zinc-blende HgTe by PET-MAD-S 1.6 (machine-learned potential) => volume 35.6 Å³/atom; vs experiment: volume 33.50 Å³/atom (diffraction)
Co2NiAl3 (P4/mmm) by HSE06 hybrid DFT => volume 11.3 Å³/atom
InGaAs2 (I-42d) by r2SCAN+D3(BJ) => volume 25.1 Å³/atom
SnLi$_2$F$_6$ (No. 162) by revTPSS => volume 10.8 Å³/atom
NaCsH$_2$I$_4$ (No. 97) by HSE06 hybrid DFT => volume 38.4 Å³/atom
Pd$_5$Sr (No. 191) by r2SCAN+rVV10 => volume 18.4 Å³/atom; vs experiment: volume 18.66 Å³/atom (diffraction)
Ga$_5$P$_4$Sb (No. 44) by PET-OMAD-S (machine-learned potential) => volume 21.5 Å³/atom
MgCs$_2$I$_3$Br (No. 71) by r2SCAN meta-GGA => volume 43.7 Å³/atom